Q: What does r2SCAN give for cubic Al2LaO12Sr3Ta2 in Pn-3m?
A: The volume is 11.9 Å³/atom.

Q: What does r2SCAN give for orthorhombic In2O3Ti in Pnma?
A: The volume is 17.8 Å³/atom.

Task: estimate the r²SCAN+rVV10 result for hexagonal Ir3Mo3Si in P6_3/m.
Answer: volume 14.4 Å³/atom

Q: What does r2SCAN give for orthorhombic Be3SSe3Zn in Pmn2_1?
A: The volume is 17.7 Å³/atom.

Task: estimate the r2SCAN result for monoclinic Co3Rh in C2/m (without spin polarization).
Answer: volume 11.0 Å³/atom

Q: What does r2SCAN give for Mo3ReSi8 in P4/mmm?
A: The volume is 13.2 Å³/atom.

Task: estimate the r²SCAN+rVV10 result for hexagonal Be2Zr in P6/mmm.
Answer: volume 13.6 Å³/atom

Q: What does r2SCAN give for monoclinic O3Sb2 in P2_1/m?
A: The volume is 18.6 Å³/atom.
Measurements on O3Sb2 (Fd-3m) find a volume of 17.17 Å³/atom (diffraction).

Task: estimate the r²SCAN+rVV10 result for orthorhombic Br2CsPrTe in Cmcm.
Answer: volume 38.5 Å³/atom

Task: estimate the r2SCAN result for tetragonal Ir2O6Ta in P4_2/mnm.
Answer: volume 11.1 Å³/atom

Task: estimate the r2SCAN result for rhombohedral ordered AlSe0.5S0.5 in R3m.
Answer: volume 24.3 Å³/atom

Task: estimate the r2SCAN result for orthorhombic B4HfV in Immm.
Answer: volume 9.0 Å³/atom

Task: estimate the r2SCAN result for rhombohedral Cs6Pt5 in R-3.
Answer: volume 34.5 Å³/atom

Q: What does r2SCAN give for Ti2NbRh2Au2 in I4/mmm?
A: The volume is 16.0 Å³/atom.

Task: estimate the HSE06 result for AgRhS2 in R-3m.
Answer: volume 19.3 Å³/atom

Q: What does r2SCAN give for orthorhombic HfIr in Cmcm?
A: The volume is 17.8 Å³/atom.